Calculated properties

We ran CHGNet 0.3.0 (machine-learned potential) on Cu (space group Fd3̄m) and found that its average volume per atom is 12 A^3/atom. Experimentally, Cu (Fm-3m) has a volume of 11.60 Å³/atom (diffraction).

We ran MACE-MPA-0 (machine-learned potential) on TiGeO₄ (space group Pmmm) and found that its average volume per atom is 10 A^3/atom.

When InF₃ (space group Pm3̄m) is calculated with HSE06@PBE, the calculated minimum direct band gap is 6.432 eV. Experiment gives InF3 (R-3c) a band gap of 8.2 eV.

We ran LDA on romarchite (SnO) (+1% (001) biaxial strain) and found that its calculated band-gap energy is 0.2 eV. Experimentally, unstrained SnO (P4/nmm) has a band gap of 0.7 eV.